Calculated properties

Crystal	Space group	System	Method	Result	measured
Fr4TlIBr4	R3m	-	r2SCAN	ρ 6.03 g/cm^3; decomposition energy (negative if stable) 26 meV/atom	-
CsTiCl3	P63/mmc	-	r2SCAN+U+rVV10	theoretical bandgap 1.82 eV	-
cubic GdIr$_{2}$Sn	No. 225	-	PBE	ρ 14.43 g/cm^3; decomposition energy (negative if stable) 267 meV/atom; cohesive energy per atom 5.77 eV atom⁻¹; total density of states (TDOS) at E$_{F}$ 0.90 per eV per atom	-
beta-NiZn	No. 221	spin polarization neglected	r2SCAN	ΔH$_{f}$ -0.24 eV atom⁻¹	-
tetragonal NaGaO$_{2}$	No. 122	-	HSE06	ΔH$_{f}$ -1.93 eV atom⁻¹	-
ZrCrGe	Pnma	-	r2SCAN	average volume per atom 17.2 Å³ per atom	-
cubic CrMnOsGa	No. 216	-	r2SCAN	average volume per atom 13.7 Å³ per atom	-
trigonal NaAlO$_{2}$	No. 152	-	r2SCAN	ρ 2.81 g/cm^3; decomposition energy (negative if stable) 60 meV/atom; cohesive energy per atom 5.34 eV atom⁻¹	NaAlO2 (β, Pna21): density = 2.693 g/cm³
triclinic Y$_{4}$CuCo$_{3}$O$_{12}$	No. 2	-	r2SCAN+U	net magnetic moment μ 0.10 μ_B/atom	-
VOF3	I-4	-	r2SCAN+rVV10	average volume per atom 12.4 Å³ per atom	VOF3 (P21/c): volume = 13.02 Å³/atom (183 K, diffraction)
triclinic Re$_{2}$TeSe$_{3}$	No. 2	-	HSE06	theoretical bandgap 1.47 eV	-
triclinic Hg$_{2}$SnF$_{6}$	No. 2	-	r2SCAN	average volume per atom 16.6 Å³ per atom	-
monoclinic Sr$_{2}$FeNpO$_{6}$	No. 14	-	r2SCAN+U	net magnetic moment μ 0.50 μ_B/atom	-
trigonal Na$_{2}$BaMnV$_{2}$O$_{8}$	No. 147	-	r2SCAN	average volume per atom 13.6 Å³ per atom	-
trigonal Cs$_{2}$TeF$_{6}$	No. 156	-	HSE06	theoretical bandgap 5.78 eV	-
monoclinic Ca$_{2}$PbIrO$_{6}$	No. 4	-	r2SCAN	max. atomic moment 1.02 μ_B; J$_{s}$ 0.00 T; energetic preference for ferromagnetism over the lowest-lying alternative ordering -117 meV per magnetic atom	-